Within PBEsol, Y₂Sn₃Si [No. 20] is found to have an average volume per atom of 25.4 A^3/atom. Within PBEsol, a (11-20)-cut slab of Mg₂Pd₃Sb (film thickness ~9 Å, plane indexed on the ordered lattice, Cd replacing the outermost Mg atoms) is found to have a mean nearest-neighbour distance of 2.687 Å, a separation of the outermost nuclei along the surface normal of 7.058 Å and a nearest-neighbor distance between a substituted site and the rest of the film of 2.750 Å. Within r²SCAN+D3(BJ), Li substituting for Cu (4-fold site) in Sr2AgCu3As4 [C222] (1 in 9) is found to have a density of states within about 0.4 eV of the Fermi energy of 0.320 states/eV per atom. Within PBEsol, Mg₄Ga₂N(110) [No. 141] (4.5 Å thick film) is found to have a vacuum work function of 3.83 eV. Within r²SCAN+SOC, Hf₃Cu₆Ga₅ [No. 12] is found to have a density of states within about 0.4 eV of the Fermi energy of 0.372 states/eV per atom. Hf incorporated on the Ti sublattice (HfTi) in Ti₂WRu₆Al₃ [No. 164] (site fraction 1/6) was studied in SCAN+rVV10, where its density of states within about 0.4 eV of the Fermi energy equals 0.488 states/eV per atom. The (100) surface of Ni3Cu [Imm2] (3.7 Å film) was studied in HSE06, where its density of states within about 0.2 eV of the Fermi energy equals 0.208 states/eV per atom and its maximum spin magnetic moment on a single atom equals 1.122 μ_B. Within HISS, Ta₄Pt₅Zn(101) [No. 123] (11.1 Å thick film) is found to have a vacuum work function of 4.38 eV. The (11-20) surface of Ta4GaGeC2 [P-6m2] (7.9 Å film) was studied in r²SCAN+SOC, where its vacuum work function equals 4.11 eV. The (11-20) surface of MgPb2S3 [P-3m1] (12.0 Å film) was studied in r2SCAN (remark: doubtful: the cells may differ in a second way, such as a distortion that only some of them made, so their differences needn't come from the stated change), where its surface energy σ equals 0.37 J m⁻². Within r2SCAN, neutral antisite Al on the B sublattice (AlB) in Ru₄Al₃B₂ [No. 123] (36-atom host supercell, chemical potentials taken from the elemental phases) is found to have a ΔEf of 1.53 eV. An atomically thin sheet of NbWS₂Te₂ [No. 8] (1 monolayer) was studied in r²SCAN+D3(BJ), where its mean nearest-neighbour distance equals 2.523 Å, its separation of the outermost nuclei along the surface normal equals 3.952 Å, its a-axis length equals 3.393 Å and its unit-cell edge length b equals 5.897 Å. A neutral native vanadium interstitial in V₂NbMoTe₈ [No. 25] (24-atom supercell) was studied in BEEF-vdW (remark: doubtful), where its density of states within about 0.4 eV of the Fermi energy equals 0.603 states/eV per atom, its spin polarization around the Fermi energy equals -24.33 %, its cell spin magnetic moment equals 2.846 μ_B and its maximum spin magnetic moment on a single atom equals 1.257 μ_B. Within PBEsol, TiMo₆(100) [No. 69] (4.7 Å thick film) is found to have a theoretical electronic band gap of 0.00 eV. B₅P₂AsSb₂ [No. 160] was studied in MACE-MPA-0 (machine-learned potential), where its compression modulus equals 140 GPa. P substituting for N in LiBeN [P21/c] (1 in 16) was studied in HSE06, where its theoretical widest DOS gap near the Fermi level EF equals 3.377 eV and its theoretical HOMO-LUMO gap equals 3.377 eV. Cu incorporated on the Zn sublattice (CuZn) in LaAu₄ZnAl₂ [No. 166] (site fraction 1/4) was studied in r²SCAN+D3(BJ), where its substitution energy E_sub equals 0.16 eV. Nb₃V₃C₄ [No. 38] was studied in HSE06, where its density of states within about 0.4 eV of the Fermi energy equals 0.348 states/eV per atom, its Voigt–Reuss–Hill shear modulus equals 153.2 GPa, its modulus of elasticity (Hill average) equals 389.8 GPa, its frequency of the highest optical mode at Γ in the computed cell equals 637.5 cm⁻¹, its enthalpy of mixing ΔH_mix from the P4/mbm end members Nb₃C₂ and V₃C₂ equals 161.0 meV atom⁻¹ and its Poisson's ratio νH in the Hill approximation equals 0.272. Within LDA, the (010) surface of Sc4NS [C2/m] (10.0 Å film) (remark: doubtful: it includes the strain energy of another functional's geometry) is found to have a surface energy σ of 1.72 J m⁻². Vanadium incorporated on the Ti sublattice in Sc₂TiInO [No. 123] (site fraction 1/6) was studied in r2SCAN, where its substitution energy E_sub equals 0.48 eV. Within PBEsol, YCu₂As₂ [No. 164] is found to have an average volume per atom of 18.0 A^3/atom. Within PET-OMat-S (machine-learned potential), Ti₄Pd₄Au₃ [No. 139] (remark: without LO-TO splitting) is found to have a highest phonon wavenumber at q = 0 (without LO–TO splitting) of 243 cm⁻¹. Within r2SCAN, Mg₂OsRuO₈ [No. 3] (remark: doubtful) is found to have a mean interatomic distance between ruthenium and its 6 nearest neighbouring atoms of 1.953 Å and a mean interatomic distance between osmium and its 6 nearest neighbouring atoms of 1.900 Å. The (100) surface of SrScIn [P4/nmm] (4.9 Å film) was studied in r2SCAN, where its surface energy σ equals 0.84 J m⁻². A (110)-oriented surface of strontium metavanadate (SrV₂O₆) [No. 12] (13.4 Å thick film) was studied in PBEsol, where its VBM depth below vacuum equals 6.57 eV. Within HSE06, UAs2 [P4/nmm] is found to have a density of states within about 0.2 eV of the Fermi energy of 0.311 states/eV per atom, a spin polarization around the Fermi energy of 29.18 % and a maximum spin magnetic moment on a single atom of 1.839 μ_B. Experiment gives UAs2 (P4/nmm) an ordered moment of 1.6 μB (tetragonal, for U, neutron diffraction). VRh₅(010) [No. 65] (5.6 Å thick film) was studied in LDA (VWN), where its density of states within about 0.2 eV of the Fermi energy equals 0.979 states/eV per atom. Within r²SCAN+SOC, Ca₂Rh₂Sb(100) [No. 15] (14.4 Å thick film) is found to have a vacuum work function of 3.30 eV. Within PBEsol, a (110)-oriented surface of lithium aluminum selenide (LiAlSe₂) [No. 122] (10.3 Å thick film) is found to have a theoretical electronic band gap of 2.61 eV. As measured, bulk LiAlSe2 (Pna21) has a band gap of 3.6 eV (powder, optical band gap). HfTa₃Si₂(110) [No. 42] (8.8 Å thick film) was studied in PBEsol, where its density of states within about 0.2 eV of the Fermi energy equals 0.630 states/eV per atom. Within HSE06, the (110) surface of BaCa3Ge2 [Pmc21] (4.3 Å film) is found to have an EA of 2.02 eV. Within optB88-vdW, the neutral S vacancy (VS) (next to 1 Mo and 2 Ta) in TaMoS₂Se₂ [No. 26] (24-atom supercell) is found to have a density of states within about 0.4 eV of the Fermi energy of 0.420 states/eV per atom.